DFT results

r2SCAN meta-GGA predicts that K-site Ba (Ba_{K}) in cubic K2ScRuO6 (space group Fm-3m, no. 225) (on 1 of 8 sublattice sites) has an a-axis lattice constant of 7.973 angstrom, an average distance from the impurity site to the 12 nearest atoms of 2.805 angstrom and a ΔV/V (per-atom volumes) of 0.801 %.
HSE06 hybrid DFT predicts that O-site Si (Si_{O}) (site 3 of 5) in monoclinic Y2O3 (on 1 of 27 sublattice sites) has an a-axis lattice constant of 14.18 angstrom, a length of lattice vector b of 3.480 angstrom, a c of 8.668 angstrom and a ΔV/V (per-atom volumes) of 3.050 %.
r2SCAN meta-GGA gives trigonal MgAu2ZnAl (space group P3m1, no. 156) an a-axis lattice constant of 4.454 angstrom and a c of 5.223 angstrom.
r2SCAN meta-GGA predicts that Ru4Ir4Ni (space group I4/mmm) has an a-axis lattice constant of 8.039 angstrom, a c of 3.774 angstrom, a D_calc of 16.77 g/cm^3, a mean nearest-neighbour (NN) spacing of 2.630 angstrom and a shortest interatomic distance of 2.587 angstrom.
r2SCAN meta-GGA predicts that Ti-site Nb (Nb_{Ti}) (next to 7 Co and 7 Ti) in rhombohedral Ti4Co3 (space group R-3, no. 148) (on 1 of 16 sublattice sites) (remark: doubtful) has an a-axis lattice constant of 11.35 angstrom, a c of 5.234 angstrom, an average distance from the impurity site to the 14 nearest atoms of 2.814 angstrom and a ΔV/V (per-atom volumes) of 0.613 %.
r2SCAN meta-GGA gives zinc-blende ZnS (space group F-43m) an a-axis lattice constant of 5.390 angstrom. In experiments on ZnS (F-43m), a = 5.409 Å (cubic).
r2SCAN meta-GGA gives triclinic AgSnF6 (space group P-1, no. 2) an a-axis lattice constant of 5.162 angstrom, a length of lattice vector b of 5.167 angstrom and a c of 5.672 angstrom. In experiments on AgSnF6 (P-1), a = 5.204, b = 5.253, c = 5.632 Å (powder, on the paper's own axes).
r2SCAN meta-GGA gives rhombohedral Ir4Rh (space group R-3m, no. 166) an a-axis lattice constant of 2.712 angstrom, a c of 33.21 angstrom, a D_calc of 20.52 g/cm^3, a mean nearest-neighbour (NN) spacing of 2.709 angstrom and a shortest interatomic distance of 2.709 angstrom.
r2SCAN meta-GGA predicts that Mo substituting for Pt in A15 Nb3Pt (space group Pm-3n) (1 in 8) has an a-axis lattice constant of 5.177 angstrom, an average distance from the impurity site to the 12 nearest atoms of 2.881 angstrom and a ΔV/V (per-atom volumes) of 0.351 %.
r2SCAN meta-GGA gives La2Cu2Ga (space group P4/mbm) an a-axis lattice constant of 7.627 angstrom, a c of 3.944 angstrom, a D_calc of 6.870 g/cm^3, a mean nearest-neighbour (NN) spacing of 2.758 angstrom and a shortest interatomic distance of 2.452 angstrom.
r2SCAN meta-GGA predicts that Rh-site Cu (Cu_{Rh}) in A15 Cr3Rh (on 1 of 8 sublattice sites) has an a-axis lattice constant of 4.582 angstrom, an average distance from the impurity site to the 12 nearest atoms of 2.502 angstrom and a ΔV/V (per-atom volumes) of -0.772 %.
r2SCAN meta-GGA gives In substituting for Al (site 2 of 2) in HgAl2Te4 (space group I-4) (1 in 10) an a-axis lattice constant of 6.226 angstrom, a c of 12.00 angstrom, an average distance from the impurity site to the 4 nearest atoms of 2.811 angstrom and a ΔV/V (per-atom volumes) of 0.758 %.